Computed values

DFT (PBEsol) predicts that NbMoSi (#62) (at p = 15 GPa) has a mean atomic volume of 14 A^3/atom.

DFT (PBEsol) gives BaSrLi2Sb2 (P-3m1) a ΔE<sub>f</sub> of -1.0 eV atom⁻¹.

SG4 gives La<sub>2</sub>AsBi (#227) (remark: doubtful: it includes the strain energy of another functional's geometry) a ΔE vs. R-3m order of 0.479 meV per atom.

r2SCAN meta-GGA predicts that TiTaGe (#129) (at the lattice parameters of HfTaGe) has a mean distance to the closest neighbouring atom of 2.710 Å and a mean bond length between the Ti site and its 5 nearest neighbours of 2.765 Å.

TM gives MnFe<sub>3</sub>PtNi (#25) (remark: doubtful) a density of states within about 0.2 eV of the Fermi energy of 0.762 states/eV per atom, a spin polarisation near the Fermi level of -9.21 % and a largest on-site spin moment of 2.704 Bohr magnetons.

r2SCAN meta-GGA predicts that VFePdNi (#10) (at the lattice parameters of MnFePdNi) has a density of states within about 0.2 eV of the Fermi energy of 0.916 states/eV per atom, a mean carrier speed at the Fermi energy of 2.774 10⁵ m/s, a spin polarisation near the Fermi level of -18.20 % and a largest on-site spin moment of 3.240 Bohr magnetons.

DFT (PBEsol) gives Hf6AlGa2N3 (C2/m) a density of states within about 0.4 eV of the Fermi energy of 0.335 states/eV per atom, a G<sub>VRH</sub> of 92.65 GPa, a Hill-averaged Young's modulus of 233.7 GPa, a ν<sub>VRH</sub> of 0.261, a longitudinal sound velocity v<sub>l</sub> (polycrystalline) of 4.968 km/s and a polycrystalline transverse sound velocity of 2.824 km/s.

PET-OMAD-S (machine-learned potential) gives CdSn<sub>4</sub>Se<sub>5</sub> (#87) ((001) biaxial strain, ε = +0.75%) a mean atomic volume of 26 A^3/atom.

DFT (PBEsol) predicts that GaAl<sub>4</sub>P<sub>4</sub>As (#82) (remark: without LO-TO splitting) has a highest optical phonon frequency at Γ of 432 cm⁻¹.

r2SCAN+rVV10 predicts that AgCN (silver cyanide) (#160) has a mean atomic volume of 17 A^3/atom.

TM gives L12 Fe<sub>3</sub>Ge ((001) biaxial strain, ε = +2%) a mean atomic volume of 12 A^3/atom. When unstrained Fe3Ge (P63/mmc) is measured, the volume is 12.21 Å³/atom (diffraction).

r2SCAN meta-GGA gives Ca<sub>2</sub>AlBiO<sub>6</sub> (#87) a mean atomic volume of 12 A^3/atom.